## ZrPdSn (P63/mmc, #194), (11-20) slab, 9.3 Å thick film
r²SCAN+D3(BJ) results
WF: 4.42 eV

## AgSbS2 (P2/c, #13), (001) slab, 10.8 Å thick film
HSE12 results
theoretical band-gap energy: 2.35 eV
observed: bulk AgSbS2 (phase not stated): band gap 1.72 eV

## HfSnPtS6 (P3m1, #156), neutral platinum antisite on the tin site (Pt_Sn), supercell size: 36 atoms, reference: pure elements
rVV10 results
energy of formation: -0.18 eV

## NiSe (P63/m, #176), (0001) slab, 3.7 Å thick film
GAM results
ionisation energy: 4.99 eV

## Ti3CrPt12 (P4/mmm, #123), neutral vacant platinum site (Va_Pt) (site 3 of 5), supercell size: 32 atoms, reference: pure elements
PET-OMat-S (machine-learned potential) results
energy of formation: 2.01 eV

## CoNi2Al2, (001)-oriented slab, ~7 Å thick, indexed on the ordered crystal's axes, outermost Ni replaced by Ag
r2SCAN meta-GGA results
electronic DOS in a window of about ±0.2 eV centered on the Fermi energy: 0.301 states/eV per atom
spin polarisation near the Fermi level: 33.21 %
largest local spin magnetic moment μ_spin: 0.506 Bohr magnetons

## Ti3V2N4 (C2/m, #12)
DFT (PBEsol) results
average volume per atom: 9.8 Å³ per atom

## Ca3SiO (Imma, #74), iridium-for-calcium substitution (Ir_Ca) (10-fold site), 1 out of 18
HSEsol results
remark: doubtful: the k-mesh, or the interpolation on it, may be too coarse
total spin magnetic moment of the cell: 0.250 Bohr magnetons
largest local spin magnetic moment μ_spin: 0.094 Bohr magnetons

## BaCaBiBr (R-3m, #166)
HSE12 results
theoretical largest spacing between adjacent energy levels near the Fermi level: 2.718 eV
theoretical energy separation between the highest filled and lowest empty states: 2.718 eV

## BaPtCu (P-6m2, #187), neutral boron at an interstitial site (B_i), 24 atoms per supercell
r2SCAN meta-GGA results
electronic DOS in a window of about ±0.4 eV centered on the Fermi energy: 0.389 states/eV per atom

## Na4LiI5 (R-3m, #166), neutral vacant iodine site (Va_I) (site 3 of 3), supercell size: 30 atoms, reference: pure elements
DFT (PBEsol) results
energy of formation: 3.67 eV

## Ca5CoO6 (C2/m, #12)
r2SCAN meta-GGA results
lattice parameter a: 5.754 Å
unit-cell parameter b: 9.995 Å
c-axis lattice parameter: 5.750 Å

## ZrTi6Ge4 (R-3m, #166), (0001) slab, 14.0 Å thick film
r2SCAN meta-GGA results
average nearest-neighbour interatomic distance: 2.688 Å
geometric slab thickness excluding atomic radii: 12.65 Å
shortest interatomic distance: 2.669 Å

## YbCrO3 (Pnma, #62)
PBEsol+SOC results
remark: 4f levels left out; 4f moments left out
largest local spin magnetic moment μ_spin: 2.730 Bohr magnetons
largest single-atom μ_orb (magnitude): 0.029 Bohr magnetons
observed: ordered moment 2.8 μB (for Cr, 4.2 K)

## Ir2CoAl (P3m1, #156)
r2SCAN meta-GGA results
net magnetization: 0.62 μ_B/atom

## YB6 (Pm-3m, #221), tin-for-yttrium substitution (Sn_Y), 1 out of 8
DFT (PBEsol) results
electronic DOS in a window of about ±0.4 eV centered on the Fermi energy: 0.126 states/eV per atom

## Pb3Sn2Se4Te (R3m)
DFT (PBEsol) results
heat of formation: -0.46 eV atom⁻¹

## KV3O8 (P21/m, #11), barium-for-potassium substitution (Ba_K), 1 out of 4
vdW-DF-C09 results
theoretical largest spacing between adjacent energy levels near the Fermi level: 1.920 eV
theoretical energy separation between the highest filled and lowest empty states: 0.021 eV
observed: undoped KV3O8 (P21/m): band gap 1.91 eV (powder, diffuse reflectance)

## Ca6S2OCl6 (P-31m)
rev-vdW-DF2 results
remark: doubtful: it includes the strain energy of another functional's geometry
excess enthalpy over a mechanical mixture of P-3m1 Ca2SCl2 and P-3m1 Ca2OCl2: 31.32 meV per atom

## Mg4As2N (Fmmm, #69)
r2SCAN meta-GGA results
calculated density: 3.699 g cm⁻³
average nearest-neighbour interatomic distance: 2.267 Å
mean separation ⟨d⟩ between arsenic and its 9 closest neighbors: 2.880 Å

## L12 VCo3, lead-for-vanadium substitution (Pb_V), 1 out of 8
optB88-vdW results
remark: doubtful: it includes the strain energy of another functional's geometry
substitution energy: 3.03 eV

## Pb8S5Se3 (Cm, #8), antimony-for-selenium substitution (Sb_Se) (site 3 of 3), 11.1% Sb-doped
DFT (PBEsol) results
theoretical energy separation between the highest filled and lowest empty states: 0.000 eV

## Rb2ReCl6 (Fm-3m, #225)
HSE06 hybrid DFT results
remark: not the ground state
net magnetization: 0.33 μ_B/atom

## Pt2Pd (I4/mmm, #139), neutral vacant platinum site (Va_Pt), 27-site supercell, μ_Pd at the Pd-rich limit
r²SCAN+SOC results
energy of formation: 1.00 eV

## quadruple perovskite LaRu4Cu3O12, fluorine-for-oxygen substitution (F_O), 1 out of 24
DFT (PBEsol) results
electronic DOS in a window of about ±0.4 eV centered on the Fermi energy: 0.768 states/eV per atom

## CoAu2Cu3Sn6 (P3m1, #156)
r2SCAN meta-GGA results
lattice parameter a: 4.147 Å
c-axis lattice parameter: 15.71 Å

## Ta5Mo4Ni (P4/mmm, #123), (110) slab, 9.0 Å thick film
HSE06 hybrid DFT results
WF: 4.73 eV

## Ti6CSb (R-3, #148), germanium-for-antimony substitution (Ge_Sb), 1 out of 4
DFT (PBEsol) results
substitution energy: 0.10 eV

## Ru2Al3 (I4/mmm, #139), silver-for-aluminum substitution (Ag_Al) (next to 6 Al and 8 Ru), 1 out of 15
r²SCAN+SOC results
substitution energy: 3.13 eV

## Sr3Au4Cu2 (C2/m, #12), neutral vacant copper site (Va_Cu), 27 atoms per supercell
r2SCAN meta-GGA results
average displacement of first-nearest-neighbor atoms away from the defect site: 0.037 Å
max. displacement of host atoms: 0.044 Å

## ZrNi2Ge3 (I4/mmm, #139), (001) slab, 11.9 Å thick film
HSE06 hybrid DFT results
remark: doubtful: it includes the strain energy of another functional's geometry
surface energy σ: 1.46 J/m2

## Ba4SeTe3 (Pmmm, #47), arsenic-for-tellurium substitution (As_Te) (site 2 of 2), 1 out of 12
HSE06 hybrid DFT results
theoretical largest spacing between adjacent energy levels near the Fermi level: 1.080 eV
theoretical energy separation between the highest filled and lowest empty states: 0.910 eV
total spin magnetic moment of the cell: 1 Bohr magnetons
largest local spin magnetic moment μ_spin: 0.681 Bohr magnetons